Calculated properties

According to LDA, AsCdGePPb [#1] has a cell volume per atom of 23.5 Å3/atom.

At the SevenNet-l3i5 (machine-learned potential) level, WCuAl [P3112] shows a cell volume per atom of 14.4 Å3/atom.

At the optB88-vdW level, Hf2Ti2CN3 [P4mm] shows a cell volume per atom of 11.0 Å3/atom.

At the vdW-DF2 level, CaIrNiSi2 [I-4m2] shows a cell volume per atom of 17.4 Å3/atom.

According to r²SCAN, CuMg4Rh3 [#166] has a cell volume per atom of 14.7 Å3/atom.

At the r2SCAN+rVV10 level, Br2OSn2 [#12] shows a cell volume per atom of 29.4 Å3/atom.

At the HSE06 level, ScPdAs [F-43m] shows a cell volume per atom of 18.8 Å3/atom.

According to mBEEF, As2Li3Y [#164] has a cell volume per atom of 17.2 Å3/atom.

At the PET-MAD-S 1.6+D3(BJ) (machine-learned potential) level, ordered MgSe0.5Te0.5 [#156] shows a cell volume per atom of 29.3 Å3/atom.

According to HISS+SOC, PdPtSn4 [P4/mmm] has a cell volume per atom of 22.2 Å3/atom.

According to LDA, Zr3S4Te2 [P-3m1] (at 6 GPa) has a cell volume per atom of 21.0 Å3/atom.

At the GGA-PBEsol level, Ge2Ta [#139] shows a cell volume per atom of 15.9 Å3/atom. When Ge2Ta (P6222) is measured, the volume is 15.79 Å³/atom (diffraction).